Simulation summary

[PBE+D3] alpha-quartz silicon dioxide, (0001) facet, 9.1 Å thick layer (remark: doubtful: it includes the strain energy of another functional's geometry): γ_surf = 2.35 J/m2 [lab value: SiO2 (quartz, P3121): mean surface energy = 0.78 J/m² (powder)]
[PBE+D3(BJ)] rhombohedral BiSbSeTe₂ (space group R3m, #160), As_Se center, 1 of 7 replaced: unit cell dimension a = 4.230 angstrom, unit cell dimension c = 29.65 angstrom, average of the 6 shortest interatomic distances from the doping site = 2.969 angstrom, change in average atomic volume = -0.783 %
[r²SCAN] rhombohedral InGa₃AlP₅ (space group R3m, #160), (112̄0) facet, 3.9 Å thick layer: ionization potential = 5.90 eV
[GGA-PBE] clinopyroxene MgGeO3 (space group C2/c): unit cell dimension a = 9.736 angstrom, b = 9.071 angstrom, unit cell dimension c = 5.234 angstrom, lattice angle β of the conventional cell = 101.2 degrees [lab value: a = 9.604, b = 8.937, c = 5.16 Å (298 K, X-ray powder diffraction, on the paper's own axes)]